Computed values

* MnSeO4 (Cmcm), at 600 K: r2SCAN+U lattice thermal conductivity 2.3 W/(m K), isotopically pure lattice thermal conductivity 2.3 W/(m K), lattice thermal conductivity in 100 nm grains 2.0 W/(m K), lattice thermal diffusivity 0.82 mm²/s, isochoric heat capacity 2.85 MJ/(m³ K), heat capacity weighted anharmonic linewidth percent of frequency 5.6
* LiSrAs (Pnma, orthorhombic), 600 K: r²SCAN lattice thermal conductivity 1.2 W/(m K), isotopically pure lattice thermal conductivity 1.2 W/(m K), lattice thermal conductivity in 100 nm grains 1.1 W/(m K), lattice thermal diffusivity 0.69 mm²/s, isochoric heat capacity 1.75 MJ/(m³ K), heat capacity weighted anharmonic linewidth percent of frequency 5.5
* orthorhombic calcium hafnium oxide, 600 K: r²SCAN lattice thermal conductivity (a) 2.4 W/(m K), lattice thermal conductivity (b) 2.7 W/(m K), lattice thermal conductivity (c) 2.8 W/(m K)
* LuAgSe2 (P2_12_12_1, orthorhombic), 300 K: r²SCAN lattice thermal conductivity 0.84 W/(m K), isotopically pure lattice thermal conductivity 0.84 W/(m K), lattice thermal conductivity in 100 nm grains 0.65 W/(m K), lattice thermal diffusivity 0.50 mm²/s, isochoric heat capacity 1.68 MJ/(m³ K), heat capacity weighted anharmonic linewidth percent of frequency 5.8
* La3ZnAlS7 (P6_3, hexagonal), 300 K: r²SCAN lattice thermal conductivity (a) 1.5 W/(m K), lattice thermal conductivity (b) 1.5 W/(m K), lattice thermal conductivity (c) 2.3 W/(m K)
* NiSiSe3 (C2/m), at 300 K: r2SCAN+rVV10 lattice thermal conductivity 9.4 W/(m K), isotopically pure lattice thermal conductivity 10 W/(m K), lattice thermal conductivity in 100 nm grains 6.3 W/(m K), lattice thermal diffusivity 5.7 mm²/s, isochoric heat capacity 1.64 MJ/(m³ K), heat capacity weighted anharmonic linewidth percent of frequency 0.81
* orthorhombic bismuth(III) fluoride, 300 K: r²SCAN lattice thermal conductivity 1.8 W/(m K), isotopically pure lattice thermal conductivity 1.8 W/(m K), lattice thermal conductivity in 100 nm grains 1.7 W/(m K), lattice thermal diffusivity 0.67 mm²/s, isochoric heat capacity 2.71 MJ/(m³ K), heat capacity weighted anharmonic linewidth percent of frequency 7.9
* primitive-mixed CuAu copper zinc tin sulphide, 300 K: r²SCAN lattice thermal conductivity (a) 10 W/(m K), lattice thermal conductivity (b) 10 W/(m K), lattice thermal conductivity (c) 9.1 W/(m K) [measured: Cu2ZnSnS4 (I-4): thermal conductivity 5.1 W/(m K) (single crystal, 295 K, 3-omega method)]